Compound & Space group & Case & experiment & Functional & Remark & Result \\
\hline
AuCuSn$_{8}$ & #21 & -0.5% uniaxial strain along [010] & - & PBE & - & b lattice parameter 11.66 angstrom \\
Fe$_{3}$C (iron carbide) & #62 & - & a = 5.088, b = 6.751, c = 4.52 Å (cementite, ferromagnetic, powder, 300 K, Pnma setting, energy-dispersive synchrotron XRD, on the paper's own axes) & LDA & doubtful & b lattice parameter 6.574 angstrom \\
AgCu5Sn2 & Pmm2 & +0.8% biaxial strain in the (001) plane & - & r2SCAN & doubtful: the k-mesh, or the interpolation on it, may be too coarse & b lattice parameter 5.836 angstrom; lattice constant c 4.718 angstrom; shortest bond length from Cu to its first coordination sphere 2.605 angstrom; maximum first-shell bond length around copper 3.216 angstrom \\
Ba$_{3}$O$_{4}$Sn & - & 2D form, -1% uniaxial strain along a shortest lattice vector & - & PBEsol & - & b lattice parameter 7.939 angstrom; mean nearest-neighbour distance 2.323 angstrom; thickness excluding van der Waals radii 2.260 angstrom; shortest bond length from Sn to its first coordination sphere 2.139 angstrom; maximum first-shell bond length around tin 2.139 angstrom; in-plane transverse strain 0.412 % \\
GaS$_{6}$Ti$_{2}$Tl & #25 & - & - & PBEsol & doubtful & b lattice parameter 9.428 angstrom; lattice constant c 5.033 angstrom; mean nearest-neighbour distance 2.330 angstrom; shortest bond length from Ti to its first coordination sphere 2.129 angstrom; maximum first-shell bond length around titanium 2.577 angstrom \\
ordered K$_{0.5}$Li$_{0.5}$AuS & #38 & +0.8% biaxial strain in the (001) plane & - & PBE & - & b lattice parameter 5.918 angstrom; lattice constant c 8.390 angstrom; density 5.201 g/cm³; mean nearest-neighbour distance 2.515 angstrom; shortest bond length from K to its first coordination sphere 3.070 angstrom; maximum first-shell bond length around potassium 3.699 angstrom \\
ordered In$_{0.5}$Ga$_{1.5}$O$_{3}$ & #8 & - & - & PBEsol & - & b lattice parameter 3.175 angstrom; density 5.986 g/cm³; mean nearest-neighbour distance 1.881 angstrom; cell angle beta (conventional cell) 108.5 degrees; shortest bond length from Ga to its first coordination sphere 1.786 angstrom \\
VNb2TaO8 & P2/m & - & - & PBE & doubtful & b lattice parameter 2.997 angstrom \\
CdMnPI & Cm & -2% biaxial strain in the (001) plane & - & PBEsol & - & b lattice parameter 3.864 angstrom; density 5.839 g/cm³ \\
Hg$_{2}$K & #74 & - & a = 5.16, b = 8.1, c = 8.77 Å (diffraction, on the paper's own axes), density 7.95 g/cm³ (α, Hg2K type, orthorhombic) & PBE & - & b lattice parameter 8.166 angstrom; density 7.075 g/cm³ \\
AuBrCuI & #25 & at 6 GPa & - & PBEsol & doubtful & b lattice parameter 4.058 angstrom; lattice constant c 6.023 angstrom \\
CoPtRuSi$_{6}$ & #44 & - & - & PBE & doubtful & b lattice parameter 5.925 angstrom; lattice constant c 11.52 angstrom \\
BiAsN2F2 & - & sheet & - & PBEsol & doubtful & b lattice parameter 5.858 angstrom \\
orthorhombic cesium aluminum hydride & - & - & a = 9.885, b = 6.159, c = 7.918 Å (neutron powder diffraction, on the paper's own axes) & PBE & doubtful & b lattice parameter 6.071 angstrom \\
AgAlCuPt & #47 & - & - & r2SCAN & - & b lattice parameter 3.899 angstrom; lattice constant c 4.158 angstrom; density 11.34 g/cm³; mean nearest-neighbour distance 2.638 angstrom \\
PbO (lead(II) oxide) & #31 & - & - & PBE+D3(BJ) & doubtful & b lattice parameter 5.952 angstrom; lattice constant c 3.590 angstrom; avg. NN distance at the Pb site (3 neighbors) 2.347 angstrom \\